Simulation summary

We ran optB88-vdW on RbLaS2 (R-3m) and found that its cell volume per atom is 31 A^3/atom. Measurements on it find a volume of 30.54 Å³/atom (293 K, diffraction). We ran PET-OMAD-S (machine-learned potential) on RuSe2 (Pnnm, No. 58) and found that its B_0 is 134 GPa. We ran PBEsol on InAl2PAs2 (I-4m2, No. 119) and found that its B_0 is 71 GPa. When half-Heusler MgCuBi is calculated with PET-OMAD-S (machine-learned potential), the polycrystalline shear modulus in the Voigt-Reuss-Hill approximation is 30.05 GPa, the E_VRH is 77.07 GPa, the elastic stiffness coefficient c11 is 93.06 GPa, the elastic stiffness coefficient c12 is 41.91 GPa, the elastic stiffness coefficient c44 is 33.48 GPa and the Hill-averaged Poisson ratio is 0.282. When orthorhombic FeSe2 (at p = 2 GPa) is calculated with r2SCAN, the cell volume per atom is 16 A^3/atom. Measurements on FeSe2 (Pnnm) at ambient pressure find a volume of 16.52 Å³/atom (198 K, diffraction). We ran PBEsol on hexagonal close-packed Mg and found that its D(E) averaged from about 0.2 eV below to about 0.2 eV above E_F is 0.428 states/eV per atom, its intraband plasma frequency ω_p (isotropic average) is 7.704 eV, its ħω_p,ab is 7.540 eV, its c-axis unscreened plasma energy is 8.020 eV, its ρ_0λ averaged over transport directions is 9.610 10⁻¹⁶ Ω m² and its ab-plane ρ × λ is 9.828 10⁻¹⁶ Ω m². We ran PBE on CaF2 (Fm-3m, No. 225) (biaxial ε_∥ = -3%, (001) plane) and found that its electron effective mass is 0.55 m_0. When layered alpha-LiAlO2 (uniaxial strain ε = -1.5% along [0001]) is calculated with PBEsol, the average strain perpendicular to the loading direction is 0.104 %.